Computed values

CdSiO3 in Pnma, no. 62; HSE06; computed smallest valence-to-conduction band gap at the same k-point 4.388 eV; vs measured: CdSiO3 (P21/c): band gap 5.1 eV (powder, 10 K, synchrotron UV-VUV luminescence excitation edge)
NaCl-type CdS, +2.4% isotropic strain within the (111) plane; LDA (VWN); computed E_gap 0.00 eV; vs measured: unstrained CdS (greenockite, P63mc): band gap 2.4 eV
SbBi3 in Im-3m, no. 229; PBEsol (remark: without LO-TO splitting); highest phonon wavenumber at q = 0 (without LO–TO splitting) 81 cm⁻¹
Y4N2STeSe in P-1, P-1 order with 60% unlike pairs; r²SCAN; mean atomic volume 23.3 Å^3/atom